Tl2Mn5Se6 (space group #22) | DFT (r2SCAN) | crystallographic density D_x: 5.40 g/cm³ | formation energy with respect to competing phases: 29 meV/atom | atomisation energy per atom: 3.54 eV per atom
Ti2GeO6 (space group C2) | hybrid DFT (HSE06) | theoretical smallest direct gap: 5.61 eV | crystallographic density D_x: 2.74 g/cm³ | formation energy with respect to competing phases: 51 meV/atom
ThPtP (space group #187) | DFT (PBEsol) | crystallographic density D_x: 12.80 g/cm³ | density of states at the Fermi level: 0.66 per eV per atom
CeAuSb (space group #194) | DFT (r2SCAN) | crystallographic density D_x: 9.61 g/cm³ | formation energy with respect to competing phases: 1 meV/atom | atomisation energy per atom: 4.33 eV per atom | density of states at the Fermi level: 0.24 per eV per atom
KSb(BF4)F3 (space group Pmn21) | DFT (PBE) | crystallographic density D_x: 2.32 g/cm³ | formation energy with respect to competing phases: 44 meV/atom | atomisation energy per atom: 4.49 eV per atom
Li3BaCd6 (space group P6/mmm) | DFT (r2SCAN) | volume per atom: 23.4 Å³ per atom
CsNaCdTe2 (space group #119) | DD-RSH-CAM with spin-orbit coupling | theoretical E_g^dir − E_g (DD-RSH-CAM): 0.00 eV
LiBi2O2Br3 (space group I4/mmm) | r2SCANh | theoretical smallest direct gap: 2.62 eV | crystallographic density D_x: 6.70 g/cm³
symclosene (space group #167) | r2SCAN+D4 | ΔH_f: -0.30 eV per atom
RbAgO (space group #139) | DFT (PBE) | magnetic moment: 0.00 μB per atom
Ra2PaSbO6 (space group #148) | DFT (r2SCAN) | ΔH_f: -2.87 eV per atom
KMn2VS4 (space group #3) | r2SCAN+rVV10 | crystallographic density D_x: 2.65 g/cm³ | formation energy with respect to competing phases: 139 meV/atom | atomisation energy per atom: 4.26 eV per atom
BaLaNiCoO6 (space group #148) | r2SCAN+U | crystallographic density D_x: 6.69 g/cm³ | formation energy with respect to competing phases: 50 meV/atom
CsInSn2Se6 (space group P1), start: r²SCAN | GW (G0W0 from r2SCAN) | theoretical band gap: 2.64 eV [expt.: CsInSn2Se6 (trigonal): band gap = 1.78 eV]
Pb2O(OH)I (space group #12) | r2SCAN+rVV10 | volume per atom: 24.9 Å³ per atom
KCaMoF5 (space group #47) | hybrid DFT (HSE06) | magnetic moment: 0.00 μB per atom
BaPbAs (space group P4/nmm) | DFT (r2SCAN) | shear modulus G: 16 GPa | modulus of elasticity: 42 GPa
NaBeP (space group #187) | hybrid DFT (HSE06) | theoretical band gap: 1.28 eV
CsCl-type ruthenium monoaluminide | DFT (r2SCAN) | shear modulus G: 116 GPa | modulus of elasticity: 297 GPa [expt.: shear modulus = 106 GPa (polycrystal, experimental column of Table 8), Young's modulus = 267 GPa (B2)]
4H-SrMnO3 (space group P63/mmc), element: Li | r2SCAN+U | average lithium insertion voltage: 1.51 V | specific capacity Q at full Li insertion: 35 mAh/g
Na2MoF6 (space group #136) | r2SCAN+U (remark: the magnetic order is undecided) | maximum local magnetic moment: 1.11 μB | saturation magnetisation μ_0M_s: 0.18 T | energetic preference for ferromagnetism over the lowest-lying alternative ordering: 0.0 meV per magnetic atom
CdVF4 (space group #14) | r2SCAN+U (remark: the magnetic order is undecided) | magnetic moment: 0.50 μB per atom
Li6IrPt2 (space group R-3m) | DFT (r2SCAN) | crystallographic density D_x: 8.62 g/cm³ | atomisation energy per atom: 3.50 eV per atom | density of states at the Fermi level: 0.43 per eV per atom
Ba2ClF3 (space group P4mm) | hybrid DFT (HSE06) | theoretical band gap: 7.29 eV
alpha-lithium metaborate | r2SCAN+rVV10 | magnetic moment: 0.00 μB per atom
Ta3B2 (space group #127) | DFT (PBE) | ΔH_f: -0.68 eV per atom
Fe2BeSi2 (space group P4/mmm) | r2SCAN+rVV10 | magnetic moment: 0.00 μB per atom
Na2Si5B50O18 (space group #1) | r2SCAN+rVV10 | ΔH_f: -1.16 eV per atom
Mn3Cr2Se6 (space group #12) | DFT (r2SCAN) | volume per atom: 20.3 Å³ per atom
Na2C2 (space group P42/mnm), start: r²SCAN | GW (G0W0 from r2SCAN) | theoretical band gap: 7.08 eV
HfFeRu2 (space group Fm-3m) | DFT (r2SCAN) | volume per atom: 15.0 Å³ per atom
CeReFeB6 (space group Imm2) | DFT (r2SCAN) | magnetic moment: 0.00 μB per atom